## SnSi2 in I-4m2
PBEsol results
volume per atom: 24.4 Å³/atom

## CsCl-type ScRu, biaxial ε∥ = -1%, (001) plane
r2SCAN results
volume per atom: 16.1 Å³/atom
experiment: unstrained ScRu (Pm-3m): volume = 16.43 Å³/atom (diffraction)

## CdMg2S3 in I-4m2
PET-OMAD-S (machine-learned potential) results
volume per atom: 23.2 Å³/atom

## wurtzite AlN in P63mc, hexagonal, at 8 gigapascals
revTPSS results
volume per atom: 10.1 Å³/atom
experiment: AlN (P63mc) at ambient pressure: volume = 10.43 Å³/atom (diffraction)